crystal	space group	system	measured	theory	remark	result
Pb3O4	Pbam	+4.5% uniaxial strain along [010]	unstrained Pb3O4 (minium, P42/mbc): highest zone-centre phonon = 548 cm⁻¹ (powder, 295 K, micro-Raman)	DFT (PBEsol)	without LO-TO splitting	ω_max(Γ) 481 1/cm
V2Pb	I4/mmm, No. 139	-	-	RPA@r2SCAN	-	ΔE_f 0.2 eV per atom
TiVMoRuN2	C2, No. 5	-	-	r2SCAN meta-GGA	-	ρ_calc 7.912 g/cc; mean distance to the closest neighbouring atom 2.038 Å; mean separation ⟨d⟩ between titanium and its 3 closest neighbors 2.068 Å; mean separation ⟨d⟩ between vanadium and its 3 closest neighbors 2.062 Å
Mg2LaPtGa	I4mm, No. 107	-	-	AM05	-	density of electronic states g(E) within roughly 0.2 eV on either side of the Fermi level 0.593 states/eV per atom
ordered Hf0.5Zr0.5Ag	P4mm, No. 99	-	-	vdW-DF3-opt2	-	volume 19 Å^3/atom
HfV2S4Se2	P-3m1, No. 164	same cell size and shape as HfZr2S4Se2	-	DFT-LDA	-	net spin moment 0.2 μ_B/atom
ScRhNiCu	F-43m, No. 216	-	-	DFT (PBEsol)	-	bulk modulus 163 GPa
KRbSe	F-43m, No. 216	-	-	BEEF-vdW	without LO-TO splitting	ω_max(Γ) 105 1/cm